When ZnO (-2.25% equibiaxial strain in (10-10)) is calculated with DFT (r2SCAN) (remark: without LO-TO splitting), the maximum zone-center phonon frequency (no LO-TO splitting) is 551 cm⁻¹. When unstrained ZnO (P63mc) is measured, the highest zone-centre phonon is 551.7 cm⁻¹ (single crystal, 10 K, inelastic neutron scattering).
When KAgZn3O4 (Cm, no. 8) (+2.4% equibiaxial strain in (010)) is calculated with DFT (r2SCAN) (remark: without LO-TO splitting), the maximum zone-center phonon frequency (no LO-TO splitting) is 577 cm⁻¹.
We ran DFT (PBEsol) on Mn4GaC (I422, no. 97) (remark: not the ground state; doubtful) and found that its wavenumber of the lowest-lying optical phonon at the Brillouin zone centre (negative if imaginary) is -109.5 cm⁻¹.
We ran DFT (PBEsol) on MgHg2SSe2 (P3m1, no. 156) and found that its cell volume per atom is 21.3 Å3/atom.
We ran SCAN+rVV10 on ordered Zr0.5Hf0.5S1.5Se0.5 (P3m1, no. 156) and found that its conduction-band effective mass is 0.68 mₑ.
We ran DFT (r2SCAN) on Ag2HgCl2Br2 (C2) (+1.12% shear strain between [001] and [010]) and found that its ⟨dNN⟩ is 2.580 Å, its shortest Br nearest-neighbour distance is 2.609 Å and its maximum distance from Br to its first-shell neighbors is 2.745 Å.
When InGa2PSb2 (P3m1, no. 156) is calculated with DFT (r2SCAN) (remark: metallic, and in good metals electrons carry most of the heat; the lattice part leaves out scattering by electrons, so may be too high), the wavenumber of the lowest-lying optical phonon at the Brillouin zone centre (negative if imaginary) is 35.25 cm⁻¹, the average lattice thermal conductivity at 300 K is 8.663 W/m-K, the lattice thermal conductivity perpendicular to the c axis at 300 K is 9.336 W/m-K and the isotropic average of the lattice thermal conductivity tensor at 300 K in the absence of isotopic disorder is 8.737 W/m-K.
We ran DFT (LDA) on MgZr2Ga (P4/mmm, no. 123) and found that its formation energy per atom is -0.29 eV/atom.
We ran DFT (PBEsol) on MgY2Co2 (Immm, no. 71) (at 1.5 GPa) (remark: without LO-TO splitting) and found that its maximum zone-center phonon frequency (no LO-TO splitting) is 287 cm⁻¹.
We ran DFT (r2SCAN) on Zr2Tl (I4/mmm, no. 139) and found that its calculated energy band gap is 0.00 eV.
When Mo3Rh2Co (P-6m2, no. 187) is calculated with DFT (LDA), the cell volume per atom is 13.5 Å3/atom.
We ran hybrid DFT (HSE06) on SrCd3O4 (Pm-3m, no. 221) (at the lattice parameters of Cd3HgO4) (remark: without LO-TO splitting) and found that its maximum zone-center phonon frequency (no LO-TO splitting) is 479 cm⁻¹.
We ran MACE-MPA-0+D3(BJ) (machine-learned potential) on In7As2Sb5 (R3m, no. 160) and found that its cell volume per atom is 33.0 Å3/atom.
When Pb2CrO4 (I4/mmm, no. 139) is calculated with HISS, the wavenumber of the lowest-lying optical phonon at the Brillouin zone centre (negative if imaginary) is -71.67 cm⁻¹.
We ran PET-MAD-S 1.6 (machine-learned potential) on FrCsAgInCl6 (F-43m) and found that its aggregate shear-wave velocity VS is 1.825 km s⁻¹ and its Debye characteristic temperature from elastic data is 197.0 K.
When Sc2Ni2Ga (Immm, no. 71) is calculated with DFT (r2SCAN), the D_calc is 5.841 g/cc, the ⟨dNN⟩ is 2.489 Å, the a-axis length is 4.081 Å, the length of lattice vector b is 5.109 Å, the c-axis length is 7.553 Å and the mean distance between the gallium site and the 4 closest atoms is 2.461 Å.